{"compound": "trigonal Cd1 O2 Zn1", "space_group": "P3m1, no. 156", "system": "(112̄0) facet, 6.9 Å film", "method": "DFT-PBE", "ionization potential (IP) [eV]": 5.82}
{"compound": "tetragonal Al2 Ga1 P4 Sc1", "space_group": "P4/mmm, no. 123", "system": "(110) facet, 7.7 Å film", "method": "r²SCAN+rVV10", "surface energy per unit area [J/m2]": 0.78}
{"compound": "rhombohedral C1 Si3", "space_group": "R3m, no. 160", "method": "DFT-r2SCAN", "atomic volume [Å^3/atom]": 14.7}
{"compound": "monoclinic Cd4 Pb1 S5", "space_group": "C2/m, no. 12", "system": "neutral S vacancy (next to 6 Cd), 30-atom cell, from the pure elements", "method": "PET-MAD-S 1.6 (machine-learned potential)", "defect formation energy [eV]": 3.34}
{"compound": "Rb4PtPdC4", "space_group": "P-3m1", "method": "PBE0@PBE", "calculated band gap [eV]": 3.04}
{"compound": "tetragonal Al6 Co1", "space_group": "I4/mmm, no. 139", "system": "Mn-for-Co substitution, 1 in 5", "method": "DFT-PBEsol", "unit-cell parameter a [Å]": 2.795, "c-axis lattice parameter [Å]": 26.65, "average bond length at the dopant site (8 nearest neighbors) [Å]": 2.452, "relative variation of the volume per atom [%]": 0.658}
{"compound": "CdGeP₂ chalcopyrite", "method": "SevenNet-0 (machine-learned potential)", "atomic volume [Å^3/atom]": 23.2, "expt.": "volume 22.15 Å³/atom (diffraction)"}
{"compound": "monoclinic Fe1 K1 Se2", "space_group": "C2/c, no. 15", "system": "neutral Fe vacancy, 32-atom cell", "method": "DFT-PBEsol", "mean radial shift ⟨Δr⟩ of the defect's first neighbours (negative if inward) [Å]": -0.169, "largest displacement of a host atom [Å]": 0.695}
{"compound": "rhombohedral Al2 O6 Sc1 Y1", "space_group": "R32, no. 155", "method": "DFT-HSE06", "calculated band gap [eV]": 5.79}
{"compound": "rhombohedral Al1 As1 Ga3 P3", "space_group": "R3m, no. 160", "system": "neutral P vacancy (site 2 of 3), 32-atom cell, from the pure elements", "method": "DFT-PBEsol", "defect formation energy [eV]": 3.14}
{"compound": "Ga5AlP6", "space_group": "C222", "method": "DFT-r2SCAN", "unit-cell parameter a [Å]": 5.459, "length of lattice vector b [Å]": 16.35, "c-axis lattice parameter [Å]": 5.459}
{"compound": "CaSi4", "space_group": "Fmmm", "method": "DFT-PBE", "calculated density [g cm⁻³]": 2.702, "average nearest-neighbor distance [Å]": 2.611, "c-axis lattice parameter [Å]": 8.690, "average distance from Si to its 5 nearest neighbors [Å]": 2.568}
{"compound": "tetragonal Ge3 Pb1", "space_group": "P4̄m2, no. 115", "system": "neutral Pb vacancy, 32-atom cell", "method": "DFT-r2SCAN", "D(E) averaged from about 0.4 eV below to about 0.4 eV above EF [states/eV per atom]": 0.277}
{"compound": "tetragonal Si2 Ta1", "space_group": "I4/mmm, no. 139", "system": "(001) facet, 16.3 Å film", "method": "DFT-PBEsol", "electron work function [eV]": 4.19, "expt.": "Si2 Ta1 (P6222): work function 4.71 eV (298 K)"}
{"compound": "Pb4SnTe5", "space_group": "R-3m", "system": "(11-20) surface, 9.1 Å film", "method": "DFT-PBEsol", "E_vac − E_CBM [eV]": 3.97}
{"compound": "tetragonal Mo1 Si4 W1", "space_group": "P4/mmm, no. 123", "system": "(110) facet, 6.8 Å film", "method": "PET-OMat-S (machine-learned potential)", "surface energy per unit area [J/m2]": 2.04}
{"compound": "Al6AsP2Sb3", "space_group": "P31m", "method": "DFT-PBE", "remark": "doubtful: the gap is so narrow that the bands may be inverted", "effective mass of electrons [m_0]": 0.14}
{"compound": "orthorhombic Na2 S1", "space_group": "Pnma, no. 62", "system": "(001) facet, 16.6 Å film", "method": "HSE06@PBE", "ionization potential (IP) [eV]": 4.69}
{"compound": "LuInAsCl", "system": "neutral Cl vacancy in a sheet, 36-atom cell", "method": "WC", "remark": "doubtful", "ionization potential (IP) [eV]": 3.55}
{"compound": "NaCl-type BaSe", "system": "(001) facet, 16.4 Å film", "method": "WC", "remark": "doubtful: it includes the strain energy of another functional's geometry", "surface energy per unit area [J/m2]": 0.32}
{"compound": "cubic C1 Ge3 Si4", "space_group": "P4̄3m, no. 215", "method": "PET-MAD-S 1.6 (machine-learned potential)", "highest zone-center phonon frequency of the computed cell [cm^-1]": 584.9, "enthalpy of mixing ΔH_mix from the F4̄3m end members SiGe and SiC [meV/atom]": 264.3}
{"compound": "MgCdZnO3", "space_group": "Cm", "method": "DFT-HSE06", "calculated band gap [eV]": 2.54}
{"compound": "orthorhombic Ni3 Pt1", "space_group": "Cmmm, no. 65", "system": "Cu-for-Ni substitution (next to 8 Ni and 4 Pt), 16.7% Cu", "method": "DFT-PBEsol", "D(E) averaged from about 0.4 eV below to about 0.4 eV above EF [states/eV per atom]": 1.414, "spin polarization near the Fermi level [%]": -46.31, "maximum local spin moment [μ_B]": 0.728}
{"compound": "monoclinic Ag1 Al3", "space_group": "C2/m, no. 12", "system": "(001) facet, 14.9 Å film", "method": "vdW-DF-cx", "remark": "doubtful: it includes the strain energy of another functional's geometry", "surface energy per unit area [J/m2]": 1.09}
{"compound": "orthorhombic As1 Nb6 P5", "space_group": "Imm2, no. 44", "system": "(010) facet, 5.0 Å film", "method": "DFT-PBE", "electron work function [eV]": 4.71}
{"compound": "InAlP2", "space_group": "P-4m2", "system": "neutral In-on-P antisite, 32-atom cell, from the pure elements", "method": "SevenNet-0 (machine-learned potential)", "defect formation energy [eV]": 2.22}
{"compound": "tetragonal Cd4 Mg1 Se5", "space_group": "I4̄m2, no. 119", "method": "MACE-MPA-0 (machine-learned potential)", "remark": "without LO-TO splitting", "highest-frequency Γ mode without LO–TO splitting [cm^-1]": 275}
{"compound": "Ru7Rh3", "space_group": "P-6m2", "method": "LAK", "D(E) averaged from about 0.4 eV below to about 0.4 eV above EF [states/eV per atom]": 0.961}
{"compound": "beta-Si₃N₄", "system": "C-for-N substitution (site 2 of 2), 1 in 16", "method": "DFT (LDA)", "remark": "doubtful: it includes the strain energy of another functional's geometry", "substitution energy [eV]": 4.68}
{"compound": "monoclinic La1 O3 Y1", "space_group": "P2₁/m, no. 11", "system": "(010) facet, 7.5 Å film", "method": "HSE06@PBE", "calculated lowest direct bandgap [eV]": 4.535}
{"compound": "monoclinic Fe1 Mn1 O8 Ta2", "space_group": "Cm, no. 8", "method": "DFT-PBE", "remark": "doubtful", "D(E) averaged from about 0.4 eV below to about 0.4 eV above EF [states/eV per atom]": 0.262, "spin polarization near the Fermi level [%]": -22.49}
{"compound": "rhombohedral In2 Se1 Te1", "space_group": "R3m, no. 160", "method": "MACE-MPA-0+D3(BJ) (machine-learned potential)", "ΔEf [eV per atom]": -0.37}